| compound | symmetry | system | experiment | functional | V/N [A^3/atom] |
|---|---|---|---|---|---|
| AlB4N5 | R3m, no. 160 | - | - | MACE-MPA-0 (machine-learned potential) | 6.8 |
| TiIr2NiSi4 | Pm, no. 6 | - | - | r2SCAN+rVV10 | 13.9 |
| TiFeO4 | C222, no. 21 | -0.75% [110] uniaxial strain | - | PET-OMat-S (machine-learned potential) | 11.7 |
| MoSSe | P63mc, no. 186 | - | - | PBE+D3(BJ) | 18.4 |
| ZrTaSi2 | P21/m, no. 11 | -2.4% [001] uniaxial strain | - | PBEsol | 15.9 |
| HoInV2O8 | P4/nnc, no. 126 | - | - | PBE+U | 11.6 |
| GeSi3 | P3m1, no. 156 | biaxial ε_∥ = -2.4%, (0001) plane | - | GFN1-xTB (tight binding) | 21.8 |
| B3NPAs | Cm, no. 8 | external pressure of 10 GPa | - | r2SCAN | 9.9 |
| Na2Mg2CSe | Pmm2 | - | - | PBEsol | 21.7 |
| BaMnAu2 | P4/mmm, no. 123 | biaxial ε_∥ = +0.5%, (110) plane | - | PBEsol | 22.2 |
| cubic cesium lead fluoride | - | - | volume = 22.12 Å³/atom (diffraction) | PBE | 23.7 |
| corundum-type lutetium sulfide | - | +1% [11-20] uniaxial strain | - | PBEsol | 23.2 |
| CdHgC2S6 | R-3, no. 148 | - | - | r2SCAN+rVV10 | 20.2 |
| full-Heusler LiRhGa2 | - | - | volume = 13.55 Å³/atom (diffraction) | LDA | 13.2 |
| smithsonite (zinc carbonate) | - | biaxial ε_∥ = +1.5%, (0001) plane | unstrained ZnCO3 (R-3c): volume = 9.39 Å³/atom (diffraction) | MACE-MPA-0 (machine-learned potential) | 10.0 |
| aluminum niobate | P-421m, no. 113 | - | - | PBEsol | 10.5 |
| TiNiGe2Si2 | C2, no. 5 | - | - | PET-OMat-S (machine-learned potential) | 14.6 |
| B2 AgMg | - | - | volume = 17.64 Å³/atom (diffraction) | WC | 17.8 |
| Mg2Zn3O5 | R3m | - | - | PET-MAD-S 1.6 (machine-learned potential) | 11.8 |
| 10H-zinc sulfide | - | - | volume = 19.76 Å³/atom (10-layer polytype, diffraction) | SevenNet-0 (machine-learned potential) | 20.2 |
| Sr2TiNbO6 | P4/mmm | +2.4% biaxial strain in the (110) plane | - | PBEsol | 12.9 |
| zinc blende cadmium sulfide | - | +1% [001] uniaxial strain | unstrained CdS (F-43m): volume = 24.81 Å³/atom (diffraction) | PBE+D3 | 25.6 |
| Co2NiSn2S2 | C2/m, no. 12 | - | - | PBEsol | 15.2 |
| Mo6FeSe8 | R-3, no. 148 | - | - | MACE-MPA-0 (machine-learned potential) | 20.5 |